NNbTa in P3m1 was studied in PBEsol, where its electronic density of states near the Fermi level (within about 0.2 eV) equals 0.373 states/eV per atom and its mean Fermi velocity ⟨v_F⟩ equals 6.498 10⁵ m/s.
CSi5 in P3m1 was studied in r2SCAN, where its electronic density of states near the Fermi level (within about 0.2 eV) equals 0.061 states/eV per atom.
Within LDA, BN3Sc2 in P-3m1 is found to have an electronic density of states near the Fermi level (within about 0.2 eV) of 0.018 states/eV per atom.
N2NbTa in P-6m2 was studied in LDA, where its electronic density of states near the Fermi level (within about 0.2 eV) equals 0.082 states/eV per atom.
A 2D slab of AlGa2Sb3Te9 was studied in PBEsol, where its electronic density of states near the Fermi level (within about 0.2 eV) equals 0.234 states/eV per atom.
anti-NiAs-type NNb was studied in PBE, where its electronic density of states near the Fermi level (within about 0.2 eV) equals 0.207 states/eV per atom.
AlCoGa in F-43m was studied in optB86b-vdW, where its electronic density of states near the Fermi level (within about 0.2 eV) equals 0.648 states/eV per atom and its mean Fermi velocity ⟨v_F⟩ equals 5.640 10⁵ m/s.
Within PBEsol, TiVGe4 in F222 (-2.4% biaxial strain in the (001) plane, other dimensions held) is found to have an electronic density of states near the Fermi level (within about 0.2 eV) of 0.370 states/eV per atom and a mean in-plane normal stress in the tension-positive convention of -8.206 GPa.
B1 CTa was studied in PBE, where its electronic density of states near the Fermi level (within about 0.2 eV) equals 0.323 states/eV per atom and its mean Fermi velocity ⟨v_F⟩ equals 9.432 10⁵ m/s.
AsMn2O6Sb in R3m was studied in PBE, where its electronic density of states near the Fermi level (within about 0.2 eV) equals 0.149 states/eV per atom, its degree of spin polarisation around E_F equals 100 % and its maximum spin magnetic moment on a single atom equals 3.734 Bohr magnetons.
OSSn in P4/nmm was studied in PBEsol, where its electronic density of states near the Fermi level (within about 0.2 eV) equals 0.451 states/eV per atom.
Ag3Pd3Sn2 in Pmm2 ((100) in-plane biaxial strain of -2.4%, no out-of-plane cell relaxation) was studied in PBEsol, where its electronic density of states near the Fermi level (within about 0.2 eV) equals 0.375 states/eV per atom, its E_strain equals 19.20 meV/atom and its mean in-plane normal stress in the tension-positive convention equals -8.377 GPa.
Experiment gives YCo5 (P6/mmm) an ordered moment of 1.77 μB (for Co, polarized neutron diffraction). YCo5 in P6/mmm was studied in PBEsol, where its electronic density of states near the Fermi level (within about 0.2 eV) equals 1.581 states/eV per atom, its degree of spin polarisation around E_F equals -75.93 % and its maximum spin magnetic moment on a single atom equals 1.455 Bohr magnetons.
CuNb in P-6m2 was studied in BLYP, where its electronic density of states near the Fermi level (within about 0.2 eV) equals 0.884 states/eV per atom and its mean Fermi velocity ⟨v_F⟩ equals 4.871 10⁵ m/s.
Ge3Pt4Si in Pm (+0.5% equibiaxial strain in (100)) was studied in r2SCAN, where its electronic density of states near the Fermi level (within about 0.2 eV) equals 0.229 states/eV per atom.
Within RPBE, PbSi5 in P3m1 is found to have an electronic density of states near the Fermi level (within about 0.2 eV) of 0.122 states/eV per atom.